DFT results

formula & symmetry & system & experiment & method & remark & result \\
\hline
PbRuO₃ (lead ruthenium oxide) & Pnma, no. 62 & pressurized to 4 GPa & - & PBEsol & doubtful: the cell's symmetry or starting geometry may have kept it from a lower structure & unit cell dimension a 5.505 Å; b-axis lattice constant 7.665 Å; c lattice constant 5.606 Å; minimum first-shell distance around Pb 2.464 Å; longest center-to-vertex distance in the Pb coordination polyhedron 2.487 Å \\
Mo₂Ga₂C (molybdenum gallium carbide) & P6₃/mmc, no. 194 & -0.8% [0001] uniaxial strain & unstrained Mo2Ga2C (P63/mmc): a = 3.033, c = 18.081 Å & r2SCAN & - & unit cell dimension a 3.060 Å; c lattice constant 17.83 Å; mass per unit volume 7.888 g/cc; average distance from each atom to its closest neighbor 2.243 Å; minimum first-shell distance around C 2.114 Å; longest center-to-vertex distance in the C coordination polyhedron 2.114 Å \\
PdPt2Al & P4/mmm & - & - & PBEsol & - & unit cell dimension a 3.885 Å; c lattice constant 3.821 Å; mass per unit volume 15.08 g/cc; average distance from each atom to its closest neighbor 2.724 Å \\
Ga5P3As2 & C2 & - & - & r2SCAN & - & unit cell dimension a 12.37 Å; b-axis lattice constant 5.534 Å; c lattice constant 8.747 Å; mass per unit volume 4.637 g/cc; average distance from each atom to its closest neighbor 2.379 Å; lattice angle β of the conventional cell 135.0 degrees \\
InAlTe₂ (indium aluminum telluride) & Cm, no. 8 & - & - & HSE06 & - & unit cell dimension a 6.899 Å; b-axis lattice constant 12.67 Å; c lattice constant 6.865 Å; mass per unit volume 5.068 g/cc; average distance from each atom to its closest neighbor 2.768 Å; lattice angle β of the conventional cell 119.9 degrees \\
C₂H₄N₄ & P2₁/c, no. 14 & - & a = 3.787, b = 12.409, c = 9.118 Å (single crystal, 200 K, single-crystal X-ray diffraction, on the paper's own axes) & r2SCAN+D3(BJ) & doubtful & unit cell dimension a 3.660 Å \\
CuSrSeF & P4/nmm, no. 129 & ε_biax = -1.5% in the (001) plane & unstrained CuSrSeF (P4/nmm): a = 4.063, c = 8.842 Å (diffraction) & r2SCAN & - & unit cell dimension a 3.993 Å; c lattice constant 9.004 Å; mass per unit volume 5.763 g/cc; average distance from each atom to its closest neighbor 2.488 Å; minimum first-shell distance around Cu 2.507 Å; longest center-to-vertex distance in the Cu coordination polyhedron 2.507 Å \\
C₁₆H₁₅ & P1̄, no. 2 & pressurized to 2 GPa & C16H15 (P-1): a = 8.157, b = 8.816, c = 9.173 Å (single crystal, 100 K, single-crystal X-ray diffraction, on the paper's own axes) & r2SCAN+D3(BJ) & - & unit cell dimension a 8.124 Å; b-axis lattice constant 7.581 Å; c lattice constant 8.579 Å; mass per unit volume 1.447 g/cc; average distance from each atom to its closest neighbor 1.156 Å; minimum first-shell distance around C 1.080 Å \\
GdInS₂ (gadolinium indium sulfide) & R3̄m, no. 166 & - & - & PBEsol & - & unit cell dimension a 3.962 Å; c lattice constant 22.08 Å; mass per unit volume 5.579 g/cc; average distance from each atom to its closest neighbor 2.847 Å \\
Sc₄InGa₂N₇ (scandium indium gallium nitride) & R3̄m, no. 166 & pressurized to 4.5 GPa & - & r2SCAN & - & unit cell dimension a 3.144 Å; c lattice constant 53.22 Å; mass per unit volume 5.819 g/cc; average distance from each atom to its closest neighbor 2.201 Å; average distance from the Ga site to its 6 nearest neighbors 2.164 Å \\
Sc2W2BC2 & P1 & - & - & r2SCAN & - & unit cell dimension a 5.757 Å; b-axis lattice constant 6.380 Å; c lattice constant 6.391 Å; mass per unit volume 8.741 g/cc; average distance from each atom to its closest neighbor 2.147 Å; minimum first-shell distance around C 2.032 Å \\
Nb₅Si₃ (niobium silicide) & I4/mcm, no. 140 & - & a = 10.018, c = 5.072 Å (diffraction), density = 7.11 g/cm³ (α, Cr5B3 type) & r2SCAN & - & unit cell dimension a 6.586 Å; c lattice constant 11.88 Å; mass per unit volume 7.073 g/cc; average distance from each atom to its closest neighbor 2.565 Å; minimum first-shell distance around Nb 2.588 Å; longest center-to-vertex distance in the Nb coordination polyhedron 3.256 Å \\